First-principles data

| Compound | Symmetry | Case | experiment | Theory | Remark | Result |
|---|---|---|---|---|---|---|
| Ag2F3 | P4/mmm | - | - | HISS | doubtful: the run may have ended in a false, metastable or unconverged electronic or spin state | calculated band gap 0.00 eV |
| Ru3Ge | P63/mmc | on the lattice of Fe3Ge | - | PBEsol+SOC | - | density of states within about 0.2 eV of the Fermi level 1.462 states/eV per atom |
| Cs4MgAs2 | R-3m | - | - | PBEsol | - | volume 46.8 Å³/atom |
| Al2SiO5 | Cmcm | - | Al2SiO5 (P-1): volume = 9.14 Å³/atom (diffraction) | HSE06 | - | volume 9.2 Å³/atom |